## Sc4Al3N7 [R-3m], R-3m order with 29% unlike pairs
r2SCAN0 results
calculated band gap: 2.46 eV

## Cd4Zn2Se3Te3 [Cm, no. 8], -2.4% [010] uniaxial strain
PBE results
calculated band gap: 0.36 eV

## wurtzite indium mononitride
LAK results
calculated band gap: 0.24 eV
measured: band gap = 0.7 eV (approximate)

## akimotoite (magnesium metasilicate) [R-3, no. 148], +3% biaxial strain parallel to (0001)
GW (G₀W₀@PBEsol) results
calculated band gap: 7.95 eV
measured: unstrained MgSiO3 (enstatite, Pbca): band gap = 8.8 eV (300 K, normal-incidence specular reflectance)

## HfZrSe4 [P-4m2]
SCAN results
calculated band gap: 0.55 eV

## Cu (copper) [P4_132, no. 213]
rSCAN results
calculated band gap: 0.00 eV
measured: Cu (phase not stated): band gap = 0 eV (a metal, no gap)

## Cr4AlN3 [P6_3/mmc, no. 194]
PBEsol results
calculated band gap: 0.00 eV

## natrite (disodium carbonate), -1.5% biaxial strain parallel to (001)
HSE06@PBE results
calculated band gap: 6.02 eV

## BaSrHfTiO6 [Pmm2, no. 25]
GW (G₀W₀@PBE) results
calculated band gap: 4.32 eV

## Cd6S3Se2Te [Cm, no. 8]
HSE06@PBE results
calculated band gap: 1.29 eV

## RbBr [Fm-3m], on the lattice of RbI
PBE results
calculated band gap: 3.77 eV
measured: unstrained RbBr (rocksalt, Fm-3m): band gap = 7.4 eV

## Cs3NbO8 [I-42m, no. 121]
PBEsol results
calculated band gap: 2.88 eV

## Hf2S3Se [P3m1, no. 156]
HSEsol results
calculated band gap: 1.14 eV

## Al2PAs [R3m, no. 160], -1.2% biaxial strain parallel to (11-20)
GW (G₀W₀@PBE) results
calculated band gap: 1.93 eV

## CrAlO2Cl2 [Pmm2], -1.5% uniaxial strain along [010]
SCAN results
calculated band gap: 2.02 eV

## InGa2AlO6 [R3, no. 146]
HSE06@PBE results
calculated band gap: 4.31 eV

## MnCuAsBr [P3m1, no. 156], at 4 GPa
PW91 results
calculated band gap: 0.00 eV

## SiO2 (silicon(IV) oxide) [P6_222, no. 180]
HSE06@PBE results
calculated band gap: 7.38 eV
measured: SiO2 (amorphous, fused silica): band gap = 9.0 eV (298 K)

## Al5P3Sb2 [R3m, no. 160], fixed Al5P3As2 cell
TPSS results
remark: doubtful: the gap is so narrow that the bands may be crossed or inverted
calculated band gap: 0.04 eV

## Li6S2HCl [C2, no. 5]
HSE06@PBE results
calculated band gap: 4.27 eV

## InAlO3 [R32, no. 155], -1.2% biaxial strain parallel to (10-10)
PBE results
calculated band gap: 2.42 eV

## Li3Pb [Fm-3m], on the lattice of Li3Ge
PBE results
calculated band gap: 0.00 eV

## MgMnTe2 [P-4m2, no. 115], +2.4% [001] uniaxial strain
r2SCANh results
calculated band gap: 3.37 eV

## NaCl-type cerium monoantimonide, -2% biaxial strain parallel to (001)
LDA results
calculated band gap: 0.00 eV
measured: unstrained CeSb (Fm-3m): band gap = 0 eV (a metal, no gap)

## LaCuOSe (lanthanum copper oxyselenide) [P4/nmm, no. 129], -1% [100] uniaxial strain
HSE06 results
calculated band gap: 2.67 eV
measured: unstrained LaCuOSe (P4/nmm): band gap = 2.8 eV (powder, diffuse reflectance absorption edge)

## MoReS2Se2 [P-6m2, no. 187], +0.75% [11-20] uniaxial strain
PBE+D3(BJ) results
calculated band gap: 0.00 eV

## Ga3B3N4As2 [P-6m2]
optB88-vdW results
calculated band gap: 0.00 eV

## Zn4InScO7 [P6_3/mmc, no. 194]
r²SCAN results
calculated band gap: 1.66 eV

## Li2HfWO6 [R3, no. 146]
GLLB-SC results
calculated band gap: 5.22 eV

## ZrNBr (zirconium nitride bromide), isolated sheet, ε_biax = +1% in plane
HSE06 results
calculated band gap: 2.66 eV

## K2TaNbO6 [P4mm, no. 99]
PBE0@PBE results
calculated band gap: 4.15 eV
measured: KTa0.5Nb0.5O3 (alloy): band gap = 3.6 eV

## Mo4SeTe7 [P3m1]
HSE06@PBE results
calculated band gap: 0.89 eV